Simulation summary

At the DFT (PBE) level, Pa3Si (Pm-3m, #221) shows a volume of 22.1 Å³/atom.

According to DFT (PBE), Ba2NbMo3P4 (P42/mcm, #132) has a volume of 21.3 Å³/atom.

According to r2SCAN meta-GGA, Mn7Hg2Al10 (P4/nmm, #129) has a volume of 15.3 Å³/atom.

At the r2SCAN meta-GGA level, Ti3Nb2Ge3 (P21/m, #11) shows a volume of 16.1 Å³/atom.

At the r2SCAN meta-GGA level, LaPd3 (P63/mmc, #194) shows a volume of 18.8 Å³/atom. As measured, LaPd3 (Pm-3m) has a volume of 18.98 Å³/atom (diffraction).

According to r2SCAN meta-GGA, wolfram (W) (Im-3m, #229) has a volume of 15.9 Å³/atom. Experiment gives it a volume of 15.85 Å³/atom (diffraction).

At the r2SCAN meta-GGA level, ReMnRh3 (I4mm) shows a volume of 13.9 Å³/atom.

At the DFT (PBE) level, AlB2-type calcium diboride shows a volume of 12.2 Å³/atom.

At the r2SCAN meta-GGA level, BaNiSi3O9 (P-6c2, #188) shows a volume of 12.6 Å³/atom.

According to r2SCAN meta-GGA, ZnIr2Se4 (C2/m, #12) has a volume of 19.6 Å³/atom.

According to r2SCAN+rVV10, NiScThN3 (Imm2, #44) has a volume of 12.4 Å³/atom.

At the r2SCAN meta-GGA level, TaPtSn (F-43m) shows a volume of 20.4 Å³/atom.